Calculated properties

## Pt2NiGa in P4/mmm
MACE-MPA-0 (machine-learned potential) results
elastic constant C44: 87.49 GPa
Poisson's ratio (Hill average): 0.336
longitudinal speed of sound in a polycrystal: 4.391 km/s
transverse speed of sound in a polycrystal: 2.182 km/s
elastic Debye temperature: 302.1 K

## ReIr5 in Cmmm, #65, +1.5% biaxial strain parallel to (001)
PET-OMAD-S (machine-learned potential) results
remark: without LO-TO splitting
highest zone-center phonon: 195 cm⁻¹

## Ca5NbO6 in C2/m, #12, uniaxial [100] strain of +2.4%, laterally clamped
DFT-r2SCAN results
density of states within about 0.4 eV of the Fermi level: 0.517 states/eV per atom
energy relative to the unstrained cell: 5.390 meV/atom
uniaxial stress, positive in tension: 5.319 GPa

## Ga2At3 in I41/amd, #141, -0.75% biaxial strain parallel to (110)
SCAN+rVV10 results
remark: doubtful
density of states within about 0.2 eV of the Fermi level: 0.126 states/eV per atom

## Si4GeSn3 in P2
BEEF-vdW results
density of states within about 0.2 eV of the Fermi level: 0.032 states/eV per atom

## Nb2SSe3 in P3m1, #156
BEEF-vdW results
volume: 22.7 Å³ per atom

## Rb2MgCl2Br2 in I4/mmm
DFT-PBEsol results
remark: without LO-TO splitting
highest zone-center phonon: 266 cm⁻¹

## ThCr2Si2-type SrCo2Si2
WC results
remark: doubtful: it includes the strain energy of another functional's geometry
formation energy: -0.56 eV per atom

## BaCaZnTe3 in Cmcm, #63, shear strain of +2.25% between the [001] and [100] directions
DFT-r2SCAN results
energy relative to the unstrained cell: 1.062 meV/atom
shear stress: 0.449 GPa

## Na2TlNbO4 in I-42m, #121
DFT-r2SCAN results
volume: 16.5 Å³ per atom

## LaRh2Zn2B in P4/mmm, #123
DFT-r2SCAN results
resistivity from phonons at 300 K (in the basal plane): 24.45 μΩ cm
resistivity from phonons at 300 K (along c): 15.53 μΩ cm
electron-phonon coupling constant λ: 0.173
electrons' mean free path at 300 K: 13.59 nm

## GaSeS in Pmna, #53
HISS results
theoretical smallest direct gap: 3.376 eV

## GaPSSe3 in P1, #1, +1% biaxial strain parallel to (001)
DFT-PBEsol results
energy relative to the unstrained cell: 0.263 meV/atom
mean in-plane stress, positive in tension: 0.172 GPa

## Ag4AuSn in C2, -1.2% uniaxial strain along [001]
DFT (LDA) results
volume: 17.2 Å³ per atom

## SrBi2O6 in P-31m, #162
PBEsol+D3(BJ) results
volume: 16.0 Å³ per atom
expt.: volume = 15.77 Å³/atom (diffraction)

## Cu3Au-type Pt3Ti
DFT-HSE06 results
remark: doubtful
density of states within about 0.2 eV of the Fermi level: 0.215 states/eV per atom